Calculated properties

Calculations on Na3SbTe4 (space group I-43m) with r2SCAN+rVV10 yield a V/N of 32 Å³/atom.
Calculations on MnCoZn2O4 (space group Pc) with r2SCAN+U+rVV10 yield a V/N of 12 Å³/atom.
With r²SCAN, we obtain for RePb2AgO6 (space group P-1) a V/N of 18 Å³/atom.
With r²SCAN, we obtain for Ga2O(SO4)F2 (space group Cc) a V/N of 11 Å³/atom.
In the lab, CoSe (P63/mmc) shows a volume of 15.12 Å³/atom (diffraction). With r²SCAN, we obtain for NiAs-type cobalt(II) selenide (space group P63/mmc) a V/N of 16 Å³/atom.
Calculations on Li3BeMnN4 (space group P-42m) with GGA-PBE yield a V/N of 11 Å³/atom.
Calculations on cobalt oxyfluoride (space group Pnma) (spin polarization neglected) with r2SCAN+U yield a V/N of 9 Å³/atom.
Calculations on Mn3BaO4 (space group P63mc) with r2SCAN+U yield a V/N of 16 Å³/atom.
Calculations on CoTiNbO6 (space group R3) (no spin) with r2SCAN+U yield a V/N of 11 Å³/atom.
With r2SCAN+D4, we obtain for hydrogen disulfide (space group P21) a V/N of 16 Å³/atom.
Calculations on Fe2OsC6N6 (space group P-31m) (spin polarization neglected) with r²SCAN yield a V/N of 12 Å³/atom.
Experimentally, HgNa4P2 (R-3m) has a volume of 26.32 Å³/atom (diffraction). Calculations on HgNa4P2 (space group R-3m) with GGA-PBE yield a V/N of 27 Å³/atom.
Calculations on IrCo2GdB2 (space group Cmmm) with r²SCAN yield a V/N of 12 Å³/atom.
Calculations on LaTl2ClF4 (space group P4/mmm) with r2SCANh yield a V/N of 21 Å³/atom.
With r²SCAN, we obtain for V2AsCl (space group R-3m) a V/N of 19 Å³/atom.
With r²SCAN, we obtain for Ga2Si2O7 (space group C2/m) a V/N of 10 Å³/atom.
Calculations on Ti4LiO5 (space group I4/m) with r²SCAN yield a V/N of 9 Å³/atom.
With GGA-PBE, we obtain for NiLiGe (space group P4/nmm) (spin polarization neglected) a V/N of 15 Å³/atom.
Calculations on Cs2KAu3Bi2 (space group R3m) with r2SCAN+rVV10 yield a V/N of 35 Å³/atom.
With GGA-PBE, we obtain for Ta2MoS6 (space group P63/mcm) a V/N of 22 Å³/atom.
Calculations on V2Ag3F14 (space group P3) with r2SCAN+U yield a V/N of 16 Å³/atom.
Calculations on ScCuSi (space group P-62m) with GGA-PBE yield a V/N of 16 Å³/atom.
When NaZnSb (P4/nmm) is measured, the volume is 24.61 Å³/atom (diffraction). Calculations on sodium zinc antimonide (space group P4/nmm) with r²SCAN yield a V/N of 24 Å³/atom.
With r²SCAN, we obtain for Pb2Mn3 (space group Ibam) a V/N of 22 Å³/atom.